According to LAK, TaNbW5Mo (R3m) (remark: doubtful) has a near-Fermi-level density of states (DOS, window half-width ≈ 0.2 eV) of 0.356 states/eV per atom.

At the PET-MAD-S 1.6+D3(BJ) (machine-learned potential) level, S (P3221) ([1-100] axis strained uniaxially by +3%) shows a strain energy of 0.585 meV/atom and a uniaxial stress (tension positive) of 0.228 GPa.

Experiment gives ZrO2 (P21/c) a smallest direct gap of 5.3 eV (monoclinic, electron energy loss spectroscopy). According to DFT (PBEsol), monoclinic ZrO2 (P21/c) has a theoretical minimum direct energy gap of 3.643 eV.

At the r2SCAN meta-GGA level, CaPd5 (P6/mmm) (biaxial ε_∥ = -1.6%, (0001) plane) shows a near-Fermi-level density of states (DOS, window half-width ≈ 0.2 eV) of 0.826 states/eV per atom, a strain energy of 6.456 meV/atom and a direction-averaged in-plane stress σ_ip (positive for tension) of -3.713 GPa.

According to rVV10, Bi8Te9 (R-3m) (biaxial ε_∥ = -2%, (0001) plane) has a strain energy of 5.536 meV/atom and a direction-averaged in-plane stress σ_ip (positive for tension) of -1.244 GPa.

According to PET-OMAD-S (machine-learned potential), Pb2GaSbO6 (P4/mmm) (biaxial ε_∥ = -1%, (100) plane) has an average volume per atom of 12.4 Å3/atom.

According to PET-OMat-S (machine-learned potential), Ru2GeSi (P21) (+1% biaxial strain in the (001) plane) has a strain energy of 1.804 meV/atom and a direction-averaged in-plane stress σ_ip (positive for tension) of 2.057 GPa.

According to DFT (PBE), TiCoPtAl (Pmmm) (biaxial ε_∥ = -2.4%, (001) plane) has a maximum first-shell Ti–neighbour separation r_max of 2.899 Å and a relative change in the (001) interplanar spacing of 2.357 %.

According to PW91, Cd3MgSn2O8 (Pm) (biaxial ε_∥ = +1%, (100) plane) (remark: doubtful) has a direction-averaged hole mass m_h (harmonic mean) of 3.247 mₑ.

Experiment gives YTaO4 (P2/c) a formation enthalpy of -2067 kJ/mol, or -3.571 eV/atom (M' monoclinic, powder, 298 K, oxide melt solution calorimetry with literature oxide enthalpies). At the MACE-MPA-0+D3(BJ) (machine-learned potential) level, M'-YTaO4 (P2/c) shows an enthalpy of formation of -3.48 eV per atom.

At the r2SCAN+rVV10 level, BaTi2HfO6 (P4/mmm) shows a theoretical E_gap of 0.00 eV.

According to DFT (PBEsol), Cd4Hg4S7Se (Pm) (biaxial ε_∥ = +0.5%, (001) plane) has a maximum first-shell Hg–neighbour separation r_max of 2.644 Å and a relative change in the (001) interplanar spacing of -0.580 %.